{"formula": "MnCo intermetallic", "sg": "Pmma", "case": "at 4 GPa", "xc": "HSE12", "remark": "without LO-TO splitting", "highest zone-center phonon frequency [cm-1]": 334}
{"formula": "CaYCuZn intermetallic", "sg": "F-43m", "xc": "PET-OMat-S (machine-learned potential)", "remark": "without LO-TO splitting", "highest zone-center phonon frequency [cm-1]": 196}
{"formula": "A15 V3Ga", "case": "+1.8% shear strain between [110] and [001]", "xc": "DFT-PBEsol", "remark": "without LO-TO splitting", "highest zone-center phonon frequency [cm-1]": 265}
{"formula": "15R-SiC", "case": "-0.8% biaxial strain in the (11-20) plane", "lab value": "unstrained SiC (15R, R3m): highest zone-centre phonon = 965 cm⁻¹ (Raman)", "xc": "MACE-MPA-0 (machine-learned potential)", "remark": "without LO-TO splitting", "highest zone-center phonon frequency [cm-1]": 879}
{"formula": "Ga2N (gallium nitride)", "sg": "R-3m", "xc": "DFT-r2SCAN", "remark": "without LO-TO splitting", "highest zone-center phonon frequency [cm-1]": 373}
{"formula": "KHfO3 (potassium hafnium oxide)", "sg": "C2/m", "xc": "DFT-r2SCAN", "remark": "without LO-TO splitting", "highest zone-center phonon frequency [cm-1]": 951}
{"formula": "β-Pt2Si", "xc": "DFT-PBEsol", "remark": "without LO-TO splitting", "highest zone-center phonon frequency [cm-1]": 389}
{"formula": "NaCl-type InP", "lab value": "InP (zinc blende (B3), F-43m): highest zone-centre phonon = 306.9 cm⁻¹ (confocal micro-Raman)", "xc": "DFT-PBEsol", "remark": "without LO-TO splitting", "highest zone-center phonon frequency [cm-1]": 172}
{"formula": "vacancy-ordered double perovskite Cs2TiCl6", "xc": "DFT-PBEsol", "remark": "without LO-TO splitting", "highest zone-center phonon frequency [cm-1]": 326}
{"formula": "FeSi", "sg": "Pm-3m", "case": "-1% biaxial strain in the (110) plane", "lab value": "unstrained FeSi (cubic B20, P213): highest zone-centre phonon = 436 cm⁻¹ (Raman scattering)", "xc": "CHGNet 0.3.0 (machine-learned potential)", "remark": "without LO-TO splitting", "highest zone-center phonon frequency [cm-1]": 107}
{"formula": "3R-WS2", "sg": "R3m", "case": "-1.6% uniaxial strain along [1-100]", "lab value": "WS2 (P63/mmc): highest zone-centre phonon = 438 cm⁻¹ (at 300 K, by infrared reflectance, on a pressed pellet)", "xc": "GFN1-xTB (tight binding)", "remark": "doubtful: it relaxed to a cell whose proportions differ from the given one's by over 8%; without LO-TO splitting", "highest zone-center phonon frequency [cm-1]": 449}
{"formula": "Sn2GaO (tin gallium oxide)", "sg": "R3m", "xc": "MACE-MPA-0 (machine-learned potential)", "remark": "without LO-TO splitting", "highest zone-center phonon frequency [cm-1]": 332}